LuRh$_2$PtB (P4/mmm) was studied in PET-OMat-S (machine-learned potential), where its E$_f$ equals -0.88 eV atom⁻¹.

Within PBEsol+D3(BJ), KNa$_2$Bi (Fm-3m) (constrained to the KNa$_2$Sb lattice) is found to have a calculated direct gap E$_g$,dir of 0.409 eV.

ZrHf$_2$SSe$_5$ (P3m1) was studied in r²SCAN+D3(BJ), where its mean atomic volume equals 24.8 Å^3/atom.

Within PET-MAD-S 1.6 (machine-learned potential), NbRu$_2$Zn (Fm-3m) (under 10 GPa pressure) is found to have a mean atomic volume of 13.9 Å^3/atom.

Within HSE03, sodium hexafluorohafnate (Na$_2$HfF$_6$) (P-62m) is found to have a calculated bandgap of 9.49 eV.

Al$_3$P$_2$As (I-4m2) was studied in MN15-L, where its hole conductivity effective mass (directional harmonic mean) equals 0.376 m0.

SrAgRhH$_6$ (F-43m) (constrained to the CaAgRhH$_6$ lattice) was studied in DFT (PBEsol), where its minimum optical phonon frequency ω$_{min}$ at the Γ point (imaginary modes negative) equals -96.73 cm-1, its direction-averaged optical dielectric constant equals 6.041, its long-wavelength index of refraction (isotropic average) equals 2.458 and its optical anisotropy Δn (n$_e$ − n$_o$) equals 0.000.

BaSrRh2Co2As4 (No. 21) was studied in AM05, where its near-Fermi-level density of states (DOS, window half-width ≈ 0.4 eV) equals 0.770 states/eV per atom.

Within PET-OMAD-S (machine-learned potential), PbSnSSe (R3m) (at 1 GPa) is found to have a mean atomic volume of 25.5 Å^3/atom.

Hg$_2$AgInSe$_4$ (I-42m) was studied in MS-B86bl, where its mean atomic volume equals 29.2 Å^3/atom.

Within SevenNet-0 (machine-learned potential), CuSnAs2 (I-42d) is found to have a VRH shear modulus G of 8.17 GPa, an isotropic Young's modulus in the Voigt–Reuss–Hill (VRH) scheme of 23.40 GPa, an elastic stiffness coefficient c$_{11}$ of 65.04 GPa, an elastic stiffness coefficient c$_{12}$ of 53.73 GPa, an elastic stiffness coefficient c$_{13}$ of 53.77 GPa and an elastic stiffness coefficient c$_{33}$ of 68.72 GPa.

NiPtCuAl (Pmmm) was studied in LDA (VWN) (remark: doubtful), where its mean Fermi velocity ⟨v$_F$⟩ equals 4.287 10⁵ m/s.

VN$_2$F$_4$ (P-1) was studied in HSE06+D3(BJ), where its E$_f$ equals -2.09 eV atom⁻¹.

BaCaN$_{12}$ (Pm) was studied in HSE06 hybrid DFT (remark: doubtful: two programs disagree under PBEsol), where its E$_f$ equals -0.05 eV atom⁻¹.

V$_4$AgCuC$_2$ (P-6m2) was studied in SCAN (remark: doubtful: it includes the strain energy of another functional's geometry), where its E$_f$ equals -0.27 eV atom⁻¹.

Y2RhAgAl4 (No. 38) was studied in MS0, where its near-Fermi-level density of states (DOS, window half-width ≈ 0.2 eV) equals 0.439 states/eV per atom.

Within HSE06 hybrid DFT, Li$_2$MgCdAs$_2$ (P-4m2) is found to have a maximum phonon frequency at Γ (simulation cell) of 369.4 cm-1.

Within DFT (PBEsol), Cu$_2$ZnCl$_4$ (I-42m) is found to have an elastic stiffness coefficient c$_{13}$ of 21.39 GPa, an elastic stiffness coefficient c$_{33}$ of 35.65 GPa, an elastic stiffness coefficient c$_{44}$ of 15.97 GPa, a Poisson's ratio (Voigt–Reuss–Hill average) of 0.312, a polycrystalline P-wave velocity of 3.185 km/s and a polycrystalline transverse sound velocity of 1.666 km/s.

Within DFT (PBEsol), NaAgHgGeSSe$_3$ (P1) (under biaxial strain of +1% in the (010) plane) (remark: without LO-TO splitting) is found to have a maximum zone-center phonon frequency (no LO-TO splitting) of 354 cm-1.

Within r2SCAN meta-GGA, Al$_2$GaPO$_7$ (Cm) is found to have a mass per unit volume of 3.860 g cm⁻³, an average distance from each atom to its closest neighbor of 1.684 Å, a cell length a of 6.336 Å, a b-axis length of 7.687 Å, a c of 5.020 Å and a cell angle beta (conventional cell) of 110.2 degrees.

Within PET-OMat-S (machine-learned potential), AgGa$_2$AsSe$_2$ (I-4m2) (remark: without LO-TO splitting) is found to have a maximum zone-center phonon frequency (no LO-TO splitting) of 255 cm-1.

Within rVV10, V$_3$S$_2$ (I4/mmm) is found to have a mean atomic volume of 15.2 Å^3/atom.

Within SevenNet-l3i5 (machine-learned potential), CsIrS2 (No. 164) is found to have an E$_f$ of -0.55 eV atom⁻¹.

Within PBEsol+SOC, BaNi$_3$O$_4$ (Cmmm) is found to have a near-Fermi-level density of states (DOS, window half-width ≈ 0.2 eV) of 0.563 states/eV per atom, a largest atomic spin magnetic moment of 0.963 Bohr magnetons and a maximum magnitude of the site-projected orbital moment of 0.084 Bohr magnetons.

Sc$_3$Mn$_2$Zn (P4/mmm) was studied in HSE06 hybrid DFT (remark: doubtful), where its elastic stiffness coefficient c$_{44}$ equals 73.69 GPa, its Poisson's ratio (Voigt–Reuss–Hill average) equals 0.231, its polycrystalline P-wave velocity equals 5.383 km/s, its polycrystalline transverse sound velocity equals 3.183 km/s and its Debye temperature (elastic) equals 385.5 K.

Within HSE06 hybrid DFT, NdRh2Pt3 (No. 65) is found to have a total magnetic moment per atom of 0.49 μ_B/atom.

GaAl$_2$P$_3$ (Imm2) was studied in WC, where its calculated bandgap equals 1.47 eV.

Within DFT (PBEsol), zinc-blende ZnS (F-43m) (-0.8% biaxial strain in the (110) plane) is found to have a mean atomic volume of 19.0 Å^3/atom. Experimentally, unstrained ZnS (F-43m) has a volume of 20.51 Å³/atom (diffraction).

MoSSe (Pnma) was studied in HSE06 hybrid DFT, where its calculated bandgap equals 0.00 eV. Experimentally, MoSSe (P3m1) has a band gap of 1.96 eV (film, 1 layer, 13 K, scanning tunnelling spectroscopy).

Within WC+SOC, LaPt$_3$ (Pm-3m) is found to have a near-Fermi-level density of states (DOS, window half-width ≈ 0.2 eV) of 0.691 states/eV per atom.

Within TM, TiSi2C3 (P3m1) is found to have an E$_f$ of -0.18 eV atom⁻¹.

rock-salt ZrC (Fm-3m) was studied in SG4, where its mean atomic volume equals 12.7 Å^3/atom. Measurements on it find a volume of 12.98 Å³/atom (298 K, diffraction).